Simulation summary

GGA-PBEsol predicts that K5LiSbAs (R3m) has a volume per atom of 34.4 Å^3/atom.

N12 predicts that orthorhombic In3GaAs2Sb2 (Amm2, no. 38) (ε_biax = +2% in the (010) plane) has a volume per atom of 30.7 Å^3/atom.

r²SCAN predicts that rhombohedral Pb4Sn3Te7 (R3m, no. 160) (ε_biax = -1.2% in the (0001) plane) has a volume per atom of 33.4 Å^3/atom.

EAM (force field) predicts that orthorhombic FeCo2PtNi4 (Pmmm, no. 47) has a Voigt–Reuss–Hill shear modulus of 64.21 GPa, an E_Hill of 172.4 GPa, a Poisson's ratio from the Hill-averaged bulk and shear moduli of 0.342, a speed of sound (longitudinal, polycrystalline) of 4.909 km/s, a S-wave velocity of the polycrystalline material of 2.405 km/s and an elastic Debye temperature θD of 358.5 K.

GGA-PBEsol gives monoclinic Zr2Ti2CrN5 (Cm, no. 8) (parallel spins) a volume per atom of 10.1 Å^3/atom.

HSE predicts that orthorhombic Sn2Si4C5Ge (Pmm2, no. 25) (under an applied pressure of 15 GPa) has a density of states within about 0.4 eV of the Fermi energy of 0.069 states/eV per atom.

GGA-PBEsol gives CrCo2Ge (Fm-3m) (-4.5% biaxial strain in the (110) plane, other dimensions held) a density of states within about 0.2 eV of the Fermi energy of 0.583 states/eV per atom, an average Fermi velocity of 1.916 10⁵ m/s, a spin polarization around the Fermi energy of 81.50 %, a maximum atom-resolved spin moment of 2.025 Bohr magnetons, a magnetocrystalline anisotropy energy (positive for an easy axis) of 0.005 meV/atom and a MCA energy density (+ easy axis, − easy plane) of 0.077 MJ/m³.

PET-MAD-S 1.6 (machine-learned potential) gives orthorhombic Ba3GeAlSn2 (Imm2, no. 44) a Voigt–Reuss–Hill shear modulus of 21.37 GPa, an E_Hill of 53.04 GPa, a Poisson's ratio from the Hill-averaged bulk and shear moduli of 0.241, a speed of sound (longitudinal, polycrystalline) of 3.513 km/s, a S-wave velocity of the polycrystalline material of 2.052 km/s and an elastic Debye temperature θD of 207.1 K.

N12 gives trigonal In2Al2STe3 (P3m1, no. 156) an effective mass of electrons of 0.18 m₀.

HSE gives Pb2MgSnS4 (R-3m) an enthalpy of formation of -0.72 eV per atom.

rVV10 gives monoclinic C2I4O2Pt2 (C2/c, no. 15) (remark: doubtful) a direction-averaged hole mass mh (harmonic mean) of 2.000 m₀.

BEEF-vdW predicts that Sb4S3Se2Te (P3m1) (+1.5% uniaxial strain along [1-100], other dimensions held) has an energy difference ΔE with respect to the unstrained lattice of 1.143 meV/atom and a σ_uniaxial (tensile > 0) of 0.764 GPa.

rev-vdW-DF2 predicts that monoclinic TiReSe4 (P2/m, no. 10) has an enthalpy of formation of -0.62 eV per atom.

r²SCAN predicts that orthorhombic Ga2SiSe (Fdd2, no. 43) has a volume per atom of 23.1 Å^3/atom.

PET-OMat-S (machine-learned potential) predicts that trigonal Co2Al2Sn (P-3m1, no. 164) has an elastic stiffness c44 of 61.77 GPa, a Poisson's ratio from the Hill-averaged bulk and shear moduli of 0.283, a speed of sound (longitudinal, polycrystalline) of 5.853 km/s, a S-wave velocity of the polycrystalline material of 3.218 km/s and an elastic Debye temperature θD of 431.8 K.

BEEF-vdW gives tetragonal Mn2FeCoO4 (I-4, no. 82) (remark: not the ground state) a density of states within about 0.2 eV of the Fermi energy of 0.805 states/eV per atom, a spin polarization around the Fermi energy of -9.23 % and a maximum atom-resolved spin moment of 4.071 Bohr magnetons.

Experimentally, WSe2 (P63/mmc) has a band gap of 1.2 eV (2H). DD-RSH-CAM predicts that 2H-tungsten diselenide has a computed VBM–CBM gap of 1.49 eV.

PET-OMat-S (machine-learned potential) gives orthorhombic KTlCdSnS4 (I222, no. 23) (remark: without LO-TO splitting) a highest phonon wavenumber at q = 0 (without LO–TO splitting) of 334 cm^-1.

r²SCAN+D3(BJ) predicts that rhombohedral Bi3InTe6 (R3m, no. 160) (remark: doubtful: the gap is so narrow that the bands may be inverted) has an effective mass of electrons of 0.18 m₀.

TPSS predicts that tetragonal TaRh2Al5 (I4/mmm, no. 139) (remark: doubtful: it includes the strain energy of another functional's geometry) has an enthalpy of formation of -0.65 eV per atom.

GGA-PBEsol gives tetragonal Rh4Zn3Sn (I4/mmm, no. 139) a volume per atom of 13.9 Å^3/atom.

PBEsol+D3(BJ) predicts that triclinic C3H6N8O6 (P-1, no. 2) has a computed VBM–CBM gap of 1.98 eV.

DFT-LDA gives orthorhombic Ba2GaSe (Cmcm, no. 63) (+4.5% shear, axes [100] and [001]) a density of states within about 0.2 eV of the Fermi energy of 0.630 states/eV per atom.

HSE predicts that Ca2NbN3 (C2/c) has a computed VBM–CBM gap of 3.39 eV.